First-principles data

formula	space group	system	theory	result	experiment
InTeBr	P21/c	-	a photodiode's simulation (drift-diffusion, with HSE06's gap and AMSET on r2SCAN's bands)	bandwidth-efficiency product 0.00 GHz; quantum efficiency at 670 nm 0.00 %	-
ScCrOS2	Pnma	-	r2SCAN	density 3.79 g/cm³; energy above competing phases 124 meV/atom; cohesive energy 5.32 eV/atom	-
CuIn3P2Te2	P-4m2	-	Boltzmann equation in r2SCAN	share of the lattice thermal conductivity that is tunnelling between modes at 300 K by the Boltzmann equation in r2SCAN 0.42 %; ratio of the best direction's lattice thermal conductivity to the worst's at 300 K by the Boltzmann equation in r2SCAN 1.68; lattice thermal conductivity in its worst direction at 300 K by the Boltzmann equation in r2SCAN 7.57 W/(m K); mean width of the phonons, as a share of their frequency, at 300 K by the Boltzmann equation in r2SCAN 0.74 %; mean lattice thermal conductivity in r2SCAN at 300 K 11.0 W/(m K)	-
Y2Te3	Fddd	-	Boltzmann equation in r2SCAN	share of the lattice thermal conductivity that is tunnelling between modes at 300 K by the Boltzmann equation in r2SCAN 6.47 %; ratio of the lattice thermal conductivity in r2SCAN at 300 K in the best direction to that in the worst 1.1; lattice thermal conductivity in r2SCAN at 300 K in the worst direction 2.54 W/(m K); mean width of the phonons, as a share of their frequency, in r2SCAN at 300 K 1.1 %; mean lattice thermal conductivity at 300 K by the Boltzmann equation in r2SCAN 2.64 W/(m K)	-
trirutile V2WO6	-	-	r2SCAN+U	largest atomic moment 1.51 μB; magnetisation 0.00 T; lead of parallel spins over the best other order -20 meV per magnetic atom	ordered moment = 0.9 μB (for V, neutron powder diffraction)
Mg2ZrSn	P4/nmm	-	r2SCAN	shear modulus 18 GPa; Young's modulus 49 GPa	-
AlGe2Bi	I-42d	pair: Al Ge	a learned potential	cost of the cheapest exchange of two atoms by a learned potential, in cells that it relaxed and DFT didn't 0.15 eV; height of the lowest other order in the smallest cells, or in any if it lies clearly below the crystal, by a learned potential, in cells that it relaxed and DFT didn't -53 meV per atom	-
Li2SnS3	C2/c	-	HSE06	calculated least direct gap 2.37 eV	band gap = 2.38 eV
Hf3AlC	Cmcm	-	isotropic Eliashberg theory in r2SCAN	superconducting temperature by isotropic Eliashberg theory 0.2 K	-
CuNiMnO4	Imma	-	harmonic phonons (r2SCAN+U, with PBEsol+U's Born charges)	lowest optical phonon at Γ (negative if imaginary) by r2SCAN+U 87 cm⁻¹; highest phonon at Γ without the LO shift by r2SCAN+U 671 cm⁻¹; lowest phonon among the waves that double the cell (negative if imaginary) by r2SCAN+U 56 cm⁻¹; most imaginary phonon (negative, or 0 if there is none) by r2SCAN+U 0 cm⁻¹; top of the phonon spectrum by r2SCAN+U 681 cm⁻¹; mean phonon frequency by r2SCAN+U 374 cm⁻¹	-
AcAgOS	P4/nmm	-	r2SCAN	shear modulus 36 GPa; Young's modulus 94 GPa	-
Zn2CoTeO6	C2/c	-	r2SCAN+U	volume 11.5 Å³/atom	-
Y7In3N2	Cmmm	-	PBEsol	bulk modulus 81 GPa	-
CsCu3O2	P-3m1	-	r2SCAN+U	density 4.71 g/cm³; energy above competing phases -25 meV/atom	-
Hf3Zr2Si4	P41212	-	r2SCAN	formation energy -0.92 eV/atom	-
cotunnite-type BaH2	-	-	strained cells' levels (r2SCAN, without spin-orbit coupling)	holes' deformation potential 2.1 eV	-
GeSiTe3	P-31m	-	r2SCAN	bulk modulus 22 GPa	-
Mg3V2O8	R-3m	temperature: 300, grain: 20, mass of: Mg, mass: 114.8	Boltzmann equation in the hybrid HSE06, with Mg's mass set to 114.8	mean lattice thermal conductivity at 300 K by the Boltzmann equation in HSE06, with one element's mass changed 5.14 W/(m K); lattice thermal conductivity in its best direction at 300 K by the Boltzmann equation in HSE06, with one element's mass changed 5.64 W/(m K); lattice thermal conductivity in its worst direction at 300 K by the Boltzmann equation in HSE06, with one element's mass changed 4.90 W/(m K); ratio of the best direction's lattice thermal conductivity to the worst's at 300 K by the Boltzmann equation in HSE06, with one element's mass changed 1.15; mean lattice thermal conductivity with one isotope of each element at 300 K by the Boltzmann equation in HSE06, with one element's mass changed 5.23 W/(m K); mean width of the phonons, as a share of their frequency, at 300 K by the Boltzmann equation in HSE06, with one element's mass changed 2.93 %	-
Hg2SnGeAs4 (121) surface	I-4	-	r2SCAN+rVV10	surface energy 0.60 J/m2	-
K2ZnTe2	Ibam	-	r2SCAN	electronic permittivity by r2SCAN 4.54	-
Ti3N2 (01-15) surface	R-3c	-	PBEsol	work function 3.29 eV	-
AgCuHgSiS4	I-4	-	HSE06 with independent particles, at long wavelengths	long-wave birefringence by independent particles on HSE06's bands 0.084; long-wave refractive index by independent particles on HSE06's bands 2.53	-
L12 YAl3 (210) surface	-	-	r2SCAN	work function 3.39 eV	-
ordered Ga0.25Al0.75N	Pmn21	-	HSE06	net magnetic moment 0.00 μB/atom	-